rock-salt nickel hydride, neutral B_i center, supercell of 32 atoms by RPBE -> mean density of states in a window of roughly ±0.4 eV centred on E_F 0.411 states/eV per atom
Fe3Ni2(0001) (R-3m), 8.1 Å thick layer by GGA-PBEsol -> mean density of states in a window of roughly ±0.2 eV centred on E_F 1.285 states/eV per atom, spin polarization near the Fermi level -72.58 %, maximum local spin moment 3.000 μ_B
NiO (R-3m), neutral F interstitial, 28-atom cell by GGA-PBEsol -> largest host-atom relaxation distance 1.065 Å
Pt8In2As (P4/mmm), Sn substituting for In, 1 in 8 by r²SCAN -> length of lattice vector a 4.012 Å, c 11.20 Å, average of the 12 shortest interatomic distances from the doping site 2.846 Å, lattice volume change on a per-atom basis 0.051 %
NbMoSi3C5 (Cm) by PET-MAD-S 1.6 (machine-learned potential) -> mean atomic volume 11.6 Å³/atom
As2Se3 (arsenic selenide) (C2/m), 2D slab, 3 monolayers by HSE03 (remark: doubtful: the step to a band edge, which was taken from another method's bands, may not hold here) -> IP 5.41 eV
PtGa, (110)-oriented film, thickness: approx. 10 Å by GGA-PBEsol -> work function 4.76 eV
MnPS3 (manganese phosphorus trisulfide) (C2/m) by r2SCAN+rVV10 (remark: not the ground state) -> maximum local spin moment 4.421 μ_B [experiment: ordered moment = 4.43 μB (for Mn, by neutron diffraction)]
TiTaO4(110) (I41md), 4.7 Å thick layer by PW91 -> work function 4.28 eV
NbSSe (R3m), sheet, 4 layers by DFT-LDA (remark: doubtful) -> work function 5.99 eV
GaAs (gallium arsenide) by CHGNet 0.3.0 (machine-learned potential) -> mean atomic volume 23.7 Å³/atom [experiment: volume = 22.59 Å³/atom (diffraction)]
TiSiC2 (P3m1), vanadium-on-Si substitution (site 2 of 2), 12.5% V-doped, at a (0001) biaxial strain of +2% (ordered structure's axes) by GGA-PBEsol -> length of lattice vector a 3.242 Å, c 10.37 Å, average of the 4 shortest interatomic distances from the doping site 1.963 Å, lattice volume change on a per-atom basis -0.611 %
In2O3 (indium(III) oxide) (C2/m) by DFT-LDA -> calculated electronic band gap 0.52 eV [experiment: In2O3 (Ia-3): band gap = 2.6 eV]
GaAlNP (P3m1) by DFT-LDA (remark: doubtful: it includes the strain energy of another functional's geometry) -> enthalpy of formation -0.65 eV/atom
ω-Zr (P6/mmm), (0001) surface, 11.4 Å film by AM05 -> work function 2.56 eV [experiment: Zr (phase not stated): work function = 4.13 eV (Richardson plot, A = 330 A/cm2/K2, thermionic emission)]
sulvanite-type copper vanadium selenide, As_Se center, dopant: As, 25% by r²SCAN -> length of lattice vector a 5.592 Å, average of the 4 shortest interatomic distances from the doping site 2.366 Å, lattice volume change on a per-atom basis 0.360 %